{"formula": "CsCl-type MnRh", "case": "biaxially strained by +2.4% in the (110) plane", "xc": "AM05", "lowest zone-center optical phonon frequency (negative if imaginary) [1/cm]": 202.3}
{"formula": "Zn4S2SeTe", "sg": "R3m", "xc": "HSE06 hybrid DFT", "remark": "doubtful: it includes the strain energy of another functional's geometry", "heat of formation [eV/atom]": -0.48}
{"formula": "Na2CdZnF6", "sg": "Fm-3m", "xc": "DD-RSH-CAM", "calculated Eg^dir [eV]": 9.472}
{"formula": "Ni4N", "sg": "Pm-3m", "xc": "DFT (PBEsol)", "atomic volume [Å3/atom]": 9.9}
{"formula": "Zr2Cu2GaAl", "sg": "P-6m2", "xc": "MACE-MPA-0 (machine-learned potential)", "incompressibility [GPa]": 107}
{"formula": "BaBi2O6", "sg": "P-31m", "xc": "MN12-L", "electron effective mass m* [m₀]": 0.40}
{"formula": "LuTiAl6", "sg": "P-6m2", "xc": "r2SCAN+D3(BJ)", "heat of formation [eV/atom]": -0.36}
{"formula": "LiCaTeI", "sg": "R3m", "xc": "PET-OMat-S+D3(BJ) (machine-learned potential)", "incompressibility [GPa]": 17}
{"formula": "K2VBr3F", "sg": "Immm", "xc": "HSE06 hybrid DFT", "remark": "not the ground state", "lowest zone-center optical phonon frequency (negative if imaginary) [1/cm]": 49.41}
{"formula": "Nb5W3", "sg": "P4/mmm", "xc": "r2SCAN+SOC", "DOS within ~0.2 eV of EF [states/eV per atom]": 0.860}
{"formula": "cotunnite-type PbBr2", "case": "pressurized to 6 GPa", "xc": "r2SCAN-L", "calculated Eg^dir [eV]": 3.474, "observed": "PbBr2 (Pnma) at ambient pressure: optical gap = 3.97 eV (8 K, polarized reflectance)"}
{"formula": "Zr3Sn", "sg": "Cmcm", "xc": "HSE06 hybrid DFT", "remark": "without LO-TO splitting", "maximum zone-center phonon frequency (no LO-TO splitting) [1/cm]": 209}